DFT results

We ran r²SCAN on K6Cu6AlF21 [R-3] and found that its largest local moment is 0.72 Bohr magnetons, its spontaneous magnetization is 0.00 T and its energy gain of the FM state over the most stable alternative spin configuration is -45 meV per magnetic atom. We ran r²SCAN+U on LaInB2O6 [R-3] and found that its V/N is 12 Å^3/atom. When NbNiSe2 [Pmna] is calculated with r²SCAN+rVV10, the magnetization M is 0.0 μ_B/atom. We ran GGA-PBE on UThB8 [Cmmm] and found that its V/N is 10 Å^3/atom. We ran PBEsol+DMFT at 600 K with a fixed double counting, paramagnetic on MnPdAs [P-62m] (double counting: fixed, kelvin: 600) and found that its DMFT gap in the paramagnetic phase is 0.0 eV, its largest PM-state long-lived site magnetic moment along one axis calculated with DMFT is 3.7 Bohr magnetons and its maximum instantaneous local moment along a single axis (DMFT) is 3.84 Bohr magnetons. When NaMn2Pd4O12 [P2/m] is calculated with r²SCAN+U (remark: the magnetic order is undecided), the magnetization M is 0.4 μ_B/atom. We ran HSE on KCsTe [Pbca] and found that its computed E_gap is 2.8 eV. When Hg3As2O6 [P-31m] is calculated with r²SCAN+rVV10, the D_calc is 6.70 g/cm^3, the signed distance to the hull of all other phases (positive above) is 49 meV per atom and the cohesive energy is 3.26 eV per atom. We ran r²SCAN on Au4LiNa [F-43m] and found that its elastic shear modulus is 28 GPa and its Young's modulus is 77 GPa. When Bi2LiKTe4 [R-3m] is calculated with HSE06 with spin-orbit coupling, the ΔEg (smallest vertical gap minus band gap, HSE06 with SOC) is 0.08 eV and the HSE06 band gap reduction due to spin-orbit coupling is 0.89 eV. We ran GGA-PBE on TiNiLi2O4 [Imma] and found that its V/N is 9 Å^3/atom. When Ni2TlS2 [I4/mmm] is calculated with GGA-PBE, the V/N is 19 Å^3/atom. Measurements on it find a volume of 18.36 Å³/atom (diffraction). When AlF3 [P4132] is calculated with r²SCAN, the K0 is 118 GPa. In experiments on AlF3 (R-3c), the bulk modulus is 53.06 GPa (powder, 295 K, diamond-anvil X-ray diffraction). We ran r²SCAN+rVV10 on Cd2SrAs2 [P-3m1] and found that its V/N is 25 Å^3/atom. When Fe3Sr2O6Cl [Fmm2] is calculated with r²SCAN, the V/N is 18 Å^3/atom. When Na4AgHgF8 [I4/mmm] is calculated with r²SCAN, the D_calc is 4.72 g/cm^3, the signed distance to the hull of all other phases (positive above) is 100 meV per atom and the cohesive energy is 3.27 eV per atom. We ran HSE on Cd3LiCsTe4 [Cm] and found that its computed Eg^dir is 1.86 eV. When PtMoO4 [C2/c] is calculated with r²SCAN, the elastic shear modulus is 44 GPa and the Young's modulus is 110 GPa. When IrNaGe3 [I4mm] is calculated with r²SCAN, the enthalpy of formation is -0.2 eV per atom. When HgPt2Sm2 [P4/mbm] is calculated with r²SCAN, the D_calc is 12.98 g/cm^3, the signed distance to the hull of all other phases (positive above) is -7 meV per atom and the density of states at the Fermi level is 0.72 per eV per atom. We ran r²SCAN+rVV10 on ZnBiO2Cl [P4mm] and found that its V/N is 18 Å^3/atom. We ran r²SCAN+rVV10 on Sb2SeS2 [P21] and found that its V/N is 28 Å^3/atom. We ran r²SCAN+D4 on HgNO3 [C2/m] and found that its magnetization M is 0.0 μ_B/atom. When W3P [I-4] is calculated with r²SCAN, the magnetization M is 0.0 μ_B/atom.